DFT results

compound; symmetry; functional; result; lab value
Ac3Al2RhO9; P-3m1, no. 164; r2SCAN+SOC; "SOC-induced valence-band spin splitting 0.00 meV; k-linear spin-splitting coefficient of the valence band 0.00 eV Å; conduction-band spin splitting 0.00 meV; CB spin-splitting coefficient α 0.00 eV Å"; -
SrPt2Bi2; P21/m, no. 11; r2SCAN+rVV10; "width of the hyperbolic frequency range 0.00 eV; interband ε_2 averaged over 800–2500 nm 36"; -
K4Pa3PuTe8; R-3m, no. 166; r2SCAN+rVV10; formation energy from the elements -1.24 eV/atom; -
MgRhIrGa; F-43m, no. 216; r²SCAN; "imaginary part of the interband dielectric function at 3 eV 12; imaginary part of the interband dielectric function at 5 eV 4.8"; -
BaAuSnGe2; I4mm, no. 107; r²SCAN; "mean Bader atomic volume of barium 26.7 Å3; mean Bader atomic volume of gold 26.3 Å3; mean Bader atomic volume of tin 26.4 Å3; mean Bader atomic volume of germanium 22.3 Å3"; -
Ta3P; P42/n, no. 86; r²SCAN; "5d-projected electron count per Ta site in the occupied bands 4.1; occupied Ta 5d band centre relative to E_F -2.58 eV; 3p-projected electron count per P site in the occupied bands 3.6; occupied P 3p band centre relative to E_F -5.46 eV"; -
KGa(SeO3)2; Pnma; r²SCAN; "3p-projected electron count per K site in the occupied bands 6.0; occupied K 3p band center relative to the valence band maximum -11.11 eV; 4s-projected electron count per Ga site in the occupied bands 0.5; occupied Ga 4s band center relative to the valence band maximum -6.60 eV; 4p-projected electron count per Ga site in the occupied bands 0.8; occupied Ga 4p band center relative to the valence band maximum -4.70 eV"; -
HfZr2Ga9; P4/mmm, no. 123; r²SCAN; K_0 105 GPa; -
Pb3(PO4)2; C2/c; r²SCAN; atomic volume 15.2 Å3/atom; volume 13.94 Å³/atom (298 K, diffraction)
Ag5SbSe5; C2/m, no. 12; r²SCAN; "minimum silver–selenium bond distance d_min 2.58 angstrom; minimum antimony–selenium bond distance d_min 2.72 angstrom"; -
ScZr2Ni2; P4/mbm, no. 127; r²SCAN; "elastic stiffness C11 154 GPa; elastic stiffness C12 120 GPa; elastic stiffness C13 90.0 GPa; elastic stiffness C33 180 GPa; elastic stiffness C44 38.3 GPa; elastic stiffness C66 52.3 GPa"; -
Cu4In; Imma, no. 74; r²SCAN; "free-carrier plasma frequency 7.44 eV; √⟨v_F²⟩ 9.78 ×10⁵ m/s; ρ·λ 9.09 ×10⁻¹⁶ Ω m²; smallest intraband plasma frequency 6.56 eV; Drude plasma energy (maximum over directions) 8.05 eV; ρλ along the most favorable axis 8.20 ×10⁻¹⁶ Ω m²"; -
Y6P2TeS3; C2/m, no. 12; r²SCAN; "principal component of the electric field gradient at the phosphorus site 0.53 ×10²¹ V/m²; P-site field-gradient asymmetry parameter 0.38; principal component of the electric field gradient at the tellurium site -2.11 ×10²¹ V/m²; Te-site field-gradient asymmetry parameter 0.99"; -
CoInPaS3; Cmcm; r²SCAN; "ρλ along the worst axis 638 ×10⁻¹⁶ Ω m²; current spin polarisation P -100 %"; -
K3IrO4; I4/mmm, no. 139; r²SCAN; "3p-projected electron count per K site in the occupied bands 6.0; occupied K 3p band center relative to the valence band maximum -12.99 eV; 5d-projected electron count per Ir site in the occupied bands 6.4; occupied Ir 5d band center relative to the valence band maximum -4.28 eV; 2p-projected electron count per O site in the occupied bands 4.9; occupied O 2p band center relative to the valence band maximum -2.88 eV"; -
Rb3MgCl5; I4/mcm, no. 140; r2SCAN+rVV10; atomic volume 29.9 Å3/atom; -